At the PBE+D3 level, BAlAsSb [No. 160] shows an elastic constant C13 of 31.51 GPa, an elastic constant C33 of 189.4 GPa, an elastic constant C44 of 45.91 GPa, a ν (Hill average) of 0.212, a Vickers hardness H_V from an empirical formula of 8.330 GPa and a polycrystalline longitudinal elastic wave velocity v_l of 5.704 km s⁻¹.

According to DFT-PBEsol, Pb₂AlTaO₆ [No. 123] (+3% shear strain between [001] and [110]) has a mean nearest-neighbour (NN) spacing of 2.079 Å, a smallest first-neighbour distance of tantalum of 1.973 Å and a maximum first-shell Ta–neighbour separation r_max of 1.985 Å.

At the DFT-PBE level, a sheet of NbSe2 shows a density of states within about 0.2 eV of the Fermi energy of 0.906 states/eV per atom.

According to PBEsol+D3(BJ), HgF (mercury(I) fluoride) [No. 186] has a density of states within about 0.2 eV of the Fermi energy of 0.296 states/eV per atom and a mean Fermi velocity ⟨v_F⟩ of 6.845 10⁵ m/s.

At the rev-vdW-DF2 level, Sn2Ge2S3Se3 [C2/m] shows a volume of 23.1 A^3/atom.

According to DFT-PBEsol, WMoPt₂ [No. 6] (+1.5% uniaxial strain along [001]) has a volume of 15.2 A^3/atom.

At the WC level, Hf₃Zr₅Si₈ [No. 6] shows a density of states within about 0.4 eV of the Fermi energy of 0.296 states/eV per atom.

According to DFT (r2SCAN), Au₂PdInSn₄ [No. 31] (at 0.5 GPa) has an a-axis length of 4.346 Å, a unit cell dimension b of 11.02 Å, a lattice parameter c of 7.900 Å, a theoretical density of 9.569 g cm⁻³, a mean nearest-neighbour (NN) spacing of 2.764 Å and an average distance from the Pd site to its 8 nearest neighbors of 2.806 Å.

In the lab, unstrained CoBr2 (P-3m1) shows an ordered moment of 2.86 μB (for Co, 4.2 K). According to rev-vdW-DF2, CdI2-type cobalt dibromide (on the lattice of FeBr2) has a highest spin moment of any atom of 2.413 μB.

At the PET-OMat-S (machine-learned potential) level, MgZnO2 [Cm] (-1% uniaxial strain along [100]) shows a strain energy per atom of 0.455 meV atom⁻¹ and a σ (uniaxial, tension positive) of -1.173 GPa.

When WSSe (alloy, P63/mmc) is measured, the optical gap is 1.77 eV (1 layer, micro-photoluminescence peak). At the DFT (LDA) level, 2H-WSSe [P63mc] shows a calculated E_g^dir of 1.702 eV.

At the SevenNet-0 (machine-learned potential) level, ScMnNi2P2 [Pmn21] shows a Hill shear modulus of 52.02 GPa and an E_VRH of 139.2 GPa.